Calculated properties

[r2SCAN meta-GGA] Hf₄Ti₃N₇ (R3̄m, #166), +1.5% uniaxial deformation along [0001]: a = 3.116 angstrom, c-axis length = 53.97 angstrom, density = 10.49 g/cm³, average nearest-neighbor distance = 2.198 angstrom, min. Hf–1NN distance = 2.221 angstrom, first-shell Hf bond distance (max.) = 2.259 angstrom
[HSE06@PBE] MoSeTe (P-6m2): theoretical lowest direct band-gap energy E_dir = 1.189 eV
[DFT (PBEsol)] AuCrO₂ (C2/m, #12): theoretical bandgap = 0.56 eV
[PET-OMat-S (machine-learned potential)] PbSi₅C₃Ge₃ (Pm, #6): volume per atom = 16.8 Å^3/atom
[DFT (PBE)] defect chalcopyrite ZnGa₂S₄ (I4̄, #82): density = 3.622 g/cm³, average nearest-neighbor distance = 2.331 angstrom, a = 5.380 angstrom, c-axis length = 10.55 angstrom, mean distance d_avg of the 4 nearest atoms from the Zn site = 2.366 angstrom; vs observed: density = 3.8 g/cm³ (thiogallate), a = 5.274, c = 10.44 Å (thiogallate)
[DFT (PBEsol)] AgCrSeTe (R3m): volume per atom = 22.4 Å^3/atom
[PBEsol+D3] Hg₂SSe (P3m1, #156): volume per atom = 26.9 Å^3/atom
[DFT (PBEsol)] MnAuSb (P4/nmm) (remark: not the ground state): heat of formation = 0.30 eV atom⁻¹
[PBE+rVV10L] AgCuO2 (C2/m), -1% biaxial strain in the (001) plane: volume per atom = 12.2 Å^3/atom; vs observed: unstrained AgCuO2 (R-3m): volume = 12.39 Å³/atom (diffraction)
[DFT (PBE)] Cu₂PbO₂ (C2/c, #15) (remark: doubtful): hole effective mass mh* harmonically averaged over directions = 1.469 mₑ
[PBE+SOC] ZrTi2VC4 (Pmmm), -3.6% biaxial strain in the (001) plane: density of states within about 0.2 eV of the Fermi energy = 0.306 states/eV per atom
[DFT (PBEsol)] LiGeNO (Pca21): electron effective mass m* = 0.39 mₑ
[rSCAN] Nb2Se3Te (P3m1): density of states within about 0.4 eV of the Fermi energy = 0.604 states/eV per atom
[GFN1-xTB (tight binding)] SnSi3 (R-3m): min. optical phonon freq. at Γ (imag. as negative) = 52.04 cm⁻¹
[rev-vdW-DF2] SrNbO3 (Pm-3m), at 20 GPa: density of states within about 0.2 eV of the Fermi energy = 0.209 states/eV per atom
[DFT (PBEsol)] CrB₄ (Immm, #71): first-shell B bond distance (max.) = 1.845 angstrom
[DFT (PBE)] Au₄N₃Br₂Cl (C2, #5), +1.5% uniaxial deformation along [100]: volume per atom = 20.9 Å^3/atom
[DFT (PBEsol)] Sr₂TiCrO₆ (P4/mmm, #123), in the Sr₂ZrCrO₆ lattice: average nearest-neighbor distance = 2.138 angstrom, mean distance d_avg of the 6 nearest atoms from the Ti site = 2.002 angstrom
[DFT (PBEsol)] α-LiAlO₂ (R3̄m, #166), biaxially strained by +1.5% in the (0001) plane, cell otherwise fixed (remark: without LO-TO splitting): highest phonon wavenumber at q = 0 (without LO–TO splitting) = 695 cm⁻¹
[DFT (PBE)] Al5GaAs4Sb2 (P1), +1% biaxial strain in the (100) plane: volume per atom = 26.0 Å^3/atom
[DFT (PBE)] SnGeBi₄Te₈, free-standing 2D crystal, in-plane uniaxial ε = +3%, ⊥ shortest lattice translation: a = 4.386 angstrom, unit cell dimension b = 7.893 angstrom, average nearest-neighbor distance = 3.079 angstrom, thickness t measured between outermost atomic centres = 11.08 angstrom, min. Bi–1NN distance = 3.068 angstrom, first-shell Bi bond distance (max.) = 3.375 angstrom
[optB88-vdW] TiCoSi (Pnma, #62), under uniaxial strain of +3% in the [010] direction, other dimensions fixed: density of states within about 0.4 eV of the Fermi energy = 0.840 states/eV per atom
[r2SCAN meta-GGA] K₄Cd₂CS₂ (P4/mmm, #123), under 1.5 GPa pressure: volume per atom = 25.3 Å^3/atom
[PET-MAD-S 1.6+D3(BJ) (machine-learned potential)] ScSbSeTe₂, free-standing 2D crystal, uniaxial Δa/a0 = -0.5%, with a the shortest lattice vector: strain-induced change in total energy = 0.124 meV atom⁻¹, uniaxial stress as force per unit width (positive for tension) = -0.308 N/m
[PET-MAD-S 1.6 (machine-learned potential)] Al₂B₄N₃P₃ (P3m1, #156) (remark: doubtful: it includes the strain energy of another functional's geometry): heat of formation = 0.00 eV atom⁻¹
[r2SCAN meta-GGA] Sc2SeTe2, sheet, +3% uniaxial strain in its plane, at right angles to a shortest lattice vector: CBM depth below vacuum = 4.67 eV
[PBE+D3(BJ)] AuSbS₂ (P3m1, #156) (remark: doubtful: the gap is so narrow that the bands may be crossed or inverted): theoretical lowest direct band-gap energy E_dir = 0.368 eV
[DFT-LDA] NbTiS4 (P-3m1): density of states within about 0.2 eV of the Fermi energy = 0.418 states/eV per atom
[PET-OMat-S (machine-learned potential)] TlGaSeTe (Fmmm), -1% uniaxial strain along [100]: volume per atom = 30.2 Å^3/atom
[r2SCAN meta-GGA] Hf₂TiVO₈ (Cm, #8), +1% equibiaxial strain in (100): largest local spin magnetic moment μ_spin = 0.745 μB, strain-induced change in total energy = 2.128 meV atom⁻¹, average in-plane normal stress (+ tensile, − compressive) = 2.604 GPa
[WC] rhombohedral CsGeCl₃, +0.75% equibiaxial strain in (0001): strain-induced change in total energy = -0.055 meV atom⁻¹, average in-plane normal stress (+ tensile, − compressive) = 0.189 GPa
[SevenNet-0 (machine-learned potential)] Cu₂PdH₂ (I4/mmm, #139): bulk modulus B = 129 GPa